First-principles data

compound & space group & system & theory & remark & result & expt. \\
\hline
beta-diplatinum silicide & - & germanium-for-silicon substitution (site 1 of 2), 16.7% Ge doping & HSE06 & - & D(E) averaged from about 0.4 eV below to about 0.4 eV above E$_{F}$ 0.174 states/eV per atom & - \\
triclinic PdSiGe$_{2}$P$_{2}$ & P1, triclinic & - & HISS & - & enthalpy of mixing ΔH$_{mix}$ from the P1 end members PdSi$_{3}$P$_{2}$ and PdGe$_{3}$P$_{2}$ 12.68 meV per atom & - \\
CrMo2WPt4Pd4 & Pmm2 & - & PBEsol & - & atomic volume 15 Å3/atom & - \\
tetragonal Pd$_{5}$Zn$_{4}$Al & P4/mmm, tetragonal & - & PBEsol & without LO-TO splitting & highest-frequency Γ mode without LO–TO splitting 296 cm⁻¹ & - \\
monoclinic AgNCO & P2$_{1}$/m, monoclinic & bromine-for-carbon substitution, 1 of 8 replaced & r2SCAN & doubtful: it includes the strain energy of another functional's geometry & substitutional energy 4.9 eV & - \\
monoclinic La$_{3}$NOS$_{2}$ & C2/m, monoclinic & - & HSE06 & - & formation enthalpy -2.5 eV per atom & - \\
Ti2CO & - & (110) film, about 8 Å thick & r2SCAN & - & work function 3.0 eV & - \\
trigonal TaTi$_{2}$SnSe$_{8}$ & P3m1, trigonal & bismuth-for-titanium substitution (site 2 of 2), 16.7% Bi doping & r2SCAN+rVV10+SOC & - & D(E) averaged from about 0.4 eV below to about 0.4 eV above E$_{F}$ 0.318 states/eV per atom & - \\
monoclinic NiIr$_{2}$Si$_{2}$ & C2/m, monoclinic & - & r2SCAN & - & Debye temperature derived from elastic moduli 279.5 K & - \\
cadmium oxide & - & (101)-cut slab, thickness ≈ 10 Å & HISS & - & computed E$_{g}$ 2.8 eV & - \\
orthorhombic TaSi$_{2}$C$_{3}$ & Cmc2$_{1}$, orthorhombic & (110) face, slab thickness = 14.8 Å & HSE12s & doubtful: it includes the strain energy of another functional's geometry & γ$_{surf}$ 2.6 J/m² & - \\
tetragonal ScPd$_{7}$Ga$_{2}$ & I4/mmm, tetragonal & - & PET-OMAD-S (machine-learned potential) & - & min. optical phonon freq. at Γ (imag. as negative) 72.48 cm⁻¹ & - \\
SnHgAg$_{2}$SSe$_{3}$ & Cm & Ga-on-Hg substitution, 1 out of 4 & PET-OMat-S (machine-learned potential) & - & substitutional energy -0.7 eV & - \\
monoclinic Zn$_{2}$GeSiN$_{4}$ & Pm, monoclinic & neutral missing zinc atom (4-fold site), 32 atoms per supercell, pure elements as reference & r2SCAN+rVV10+SOC & - & formation energy 4.6 eV & - \\
MnNi2Ga3 & P4/mmm & - & PBEsol+DMFT & - & computed E$_{g}$ 0.0 eV & - \\
HfVAu4 & P4/mmm & (101) surface, 12.8 Å film & r2SCAN & - & mean nearest-neighbour distance 2.785 angstrom; separation of the film's two opposite outermost atomic planes 11.88 angstrom; minimum atomic pair distance r$_{min}$ 2.696 angstrom & - \\
trigonal ordered Ta$_{0.25}$Nb$_{0.75}$Co$_{2}$ & P3m1, trigonal & neutral missing cobalt atom (site 2 of 4), 36 atoms per supercell, pure elements as reference & PBEsol & - & formation energy 2.2 eV & - \\
delafossite ScAgO2 & R-3m & (11-20) surface, 4.8 Å film & r2SCAN & - & ionization potential 4.8 eV & - \\
orthorhombic Cs$_{3}$ReO$_{4}$ & Imm2, orthorhombic & - & HSE06 & doubtful & computed width of the largest electronic gap close to E$_{F}$ 2.982 eV & - \\
Ti2C & I41/amd & Fe substituting for Ti, 1 in 16 & r2SCAN & - & D(E) averaged from about 0.4 eV below to about 0.4 eV above E$_{F}$ 0.561 states/eV per atom; spin polarization around the Fermi energy 7.00 %; total magnetization of the cell 3.225 μ_B; maximum local spin moment 2.460 μ_B & - \\
monoclinic PbMnBr$_{4}$ & P2/m, monoclinic & - & rVV10 & - & min. optical phonon freq. at Γ (imag. as negative) 41.46 cm⁻¹ & - \\
rhombohedral TiCuAl$_{2}$ & R$\bar{3}$m, rhombohedral & - & PBEsol & - & min. optical phonon freq. at Γ (imag. as negative) 55.85 cm⁻¹ & - \\
Sc4PSeS2 & Imma & - & SOGGA & doubtful: it includes the strain energy of another functional's geometry & formation enthalpy -1.8 eV per atom & - \\
tetragonal LaAg$_{2}$Si$_{2}$ & I4/mmm, tetragonal & (100) face, slab thickness = 6.4 Å & PBEsol & doubtful & D(E) averaged from about 0.2 eV below to about 0.2 eV above E$_{F}$ 0.505 states/eV per atom & - \\
MgLi2SiS4 & I-42m & - & LDA & - & atomic volume 19 Å3/atom & - \\
Au2SnSb & R-3m & (11-20) surface, 14.2 Å film & LDA & - & work function 4.7 eV & - \\
hexagonal Al$_{5}$Si & P$\bar{6}$2m, hexagonal & (10$\bar{1}$0) face, slab thickness = 4.2 Å & MACE-MPA-0 (machine-learned potential) & - & γ$_{surf}$ 0.9 J/m² & - \\
monoclinic PdTeO$_{3}$ & P2$_{1}$/m, monoclinic & two-dimensional crystal, 1 monolayer & HSE06 & - & computed E$_{g}$ 2.7 eV & - \\
orthorhombic Mn$_{2}$PtNi$_{9}$ & Cmmm, orthorhombic & neutral antisite platinum on the nickel sublattice (site 4 of 4), 24 atoms per supercell, pure elements as reference & PBEsol & - & formation energy -0.1 eV & - \\
rhombohedral Ti$_{2}$SbS & R3m, rhombohedral & - & PBEsol & - & D(E) averaged from about 0.4 eV below to about 0.4 eV above E$_{F}$ 0.672 states/eV per atom & - \\
orthorhombic CrGaSe$_{3}$ & Cmc2$_{1}$, orthorhombic & - & rVV10 & - & atomic volume 23 Å3/atom & CrGaSe3 (Pnma): volume 23.41 Å³/atom (diffraction) \\
triclinic Rb$_{2}$Ba$_{3}$Cu$_{2}$Sb$_{2}$S$_{10}$ & P$\bar{1}$, triclinic & - & HSE06 & - & computed width of the largest electronic gap close to E$_{F}$ 2.471 eV; computed highest occupied to lowest unoccupied eigenvalue gap 2.471 eV & - \\